Q: What does DFT-PBE give for Ta2NbC3 (Immm)?
A: The largest Ta–ligand distance in the first coordination shell is 2.240 Å.

Task: estimate the DFT-PBEsol result for Mg2Pt3O8 (R-3m) (+3% (10-10) biaxial strain).
Answer: computed band gap 1.66 eV

When Si (Ia-3) is measured, the Debye temperature is 517 K (polycrystal, calorimetric, low-temperature heat capacity).
Q: What does DFT (r2SCAN) give for Si (Ia-3) (remark: doubtful)?
A: The Θ_D (elastic) is 649.1 K.

Q: What does PET-OMat-S (machine-learned potential) give for Fe13Mn3 (P4/mmm)?
A: The VRH shear modulus G is 82.66 GPa, the Young's modulus (Voigt–Reuss–Hill average) is 209.6 GPa, the second-order elastic constant C11 is 224.9 GPa, the second-order elastic constant C12 is 114.5 GPa, the second-order elastic constant C13 is 113.7 GPa and the second-order elastic constant C33 is 220.8 GPa.

Task: estimate the PET-OMAD-S (machine-learned potential) result for a free-standing 2D crystal of W2TeSe3.
Answer: minimum optical phonon frequency ω_min at the Γ point (imaginary modes negative) 90.85 cm-1

Experimentally, Pd (Fm-3m) has a longitudinal speed of sound of 4.68 km/s, a transverse speed of sound of 1900 m/s (fcc) and a Debye temperature of 283 K (fcc, 0 K, calorimetric).
Task: estimate the GFN1-xTB (tight binding) result for Pd.
Answer: polycrystalline longitudinal elastic wave velocity v_l 3.791 km/s, polycrystalline shear wave velocity 0.856 km/s and Θ_D (elastic) 116.0 K

Task: estimate the SevenNet-l3i5 (machine-learned potential) result for NiAuCu2Sn4 (P3m1).
Answer: bulk modulus B 82 GPa

Q: What does MACE-MPA-0 (machine-learned potential) give for NbMo7 (Im-3m)?
A: The bulk modulus B is 297 GPa.

Task: estimate the DFT-PBEsol result for Pt3NiGeSi3 (Pm).
Answer: density of states N(E) averaged over approximately E_F ± 0.2 eV 0.281 states/eV per atom

Task: estimate the DFT-PBEsol result for a free-standing 2D crystal of MnBi2S4 (+0.5% in-plane biaxial strain).
Answer: maximum local spin moment 4.262 μB, energy difference ΔE with respect to the unstrained lattice 0.280 meV per atom and avg. in-plane σ_2D (tension > 0) 0.655 N/m

Q: What does DFT (LDA) give for NbMo2N3 (P-3m1)?
A: The density of states N(E) averaged over approximately E_F ± 0.4 eV is 0.441 states/eV per atom.

Task: estimate the DFT-PBEsol result for Cs2NaSbCl6 (P4/mmm) (P4/mmm order with 33% unlike pairs).
Answer: density 3.285 g/cm^3 and average nearest-neighbor distance ⟨d_NN⟩ 2.793 Å

Task: estimate the hybrid DFT (HSE06) result for pre-perovskite PbTiO3 (I4/m) (+3% biaxial strain in the (001) plane).
Answer: computed direct gap E_g,dir 3.821 eV

Task: estimate the GFN1-xTB (tight binding) result for hcp Ir (P63/mmc) (+1% biaxial strain in the (0001) plane).
Answer: energy difference ΔE with respect to the unstrained lattice 3.522 meV per atom and average in-plane stress (tensile positive) 2.520 GPa

Q: What does DFT-PBE give for CsGeI2Br (Pmmm) ((001) plane strained biaxially by +2%, remaining dimensions unchanged)?
A: The computed band gap is 1.54 eV.

Task: estimate the SevenNet-l3i5 (machine-learned potential) result for Y2LuScO6 (P-6m2).
Answer: second-order elastic constant C44 73.05 GPa, isotropic Poisson ratio (VRH) 0.308, polycrystalline longitudinal elastic wave velocity v_l 6.369 km/s, polycrystalline shear wave velocity 3.355 km/s and Θ_D (elastic) 459.6 K